Computed values

1. OSr2Te in P4/nmm: HSE06 theoretical lowest direct bandgap 2.80 eV
2. half-Heusler MnPdSb in F-43m: r2SCAN+rVV10 net magnetic moment μ 1.4 Bohr magnetons per atom; vs expt.: net moment = 1.32 μB/atom
3. Cs2KAlAs2 in Immm: HSE06 theoretical band gap 1.1 eV
4. Cr3F20FeMn4 in P-1: HSE06 D_calc 3.67 g/cm³
5. NbO4Y in P2/c: r2SCAN D_calc 5.57 g/cm³, formation energy with respect to competing phases -109 meV atom⁻¹, cohesive energy 7.11 eV/atom; vs expt.: NbO4Y (C2/c): density = 5.52 g/cm³
6. Hf4N3 in R-3m: r2SCAN formation energy from the elements -1.7 eV/atom
7. Mn5FeC3 in P2/m: r2SCAN maximum local magnetic moment 2.56 μ_B, magnetic polarization J 1.92 T, spin polarization ratio at the Fermi energy (absolute value) 22 %, FM stabilisation energy against the most favourable competing order 62 meV per magnetic atom
8. Ba4Mn2O12SiTi in R-3m: r2SCAN maximum local magnetic moment 2.46 μ_B, magnetic polarization J 0.00 T, FM stabilisation energy against the most favourable competing order -22 meV per magnetic atom
9. wurtzite GaN: HSE06 theoretical band gap 3.2 eV; vs expt.: band gap = 3.51 eV (wurtzite, 2 K)
10. Ti2Ta3C3Br in P-3m1: r2SCAN mean atomic volume 14 Å³/atom
11. AgAu2I3 in Cmc21: r2SCAN+rVV10 D_calc 7.52 g/cm³, formation energy with respect to competing phases 85 meV atom⁻¹, cohesive energy 2.56 eV/atom
12. Th4Rh7Ge6 in Im-3m: r2SCAN mean atomic volume 19 Å³/atom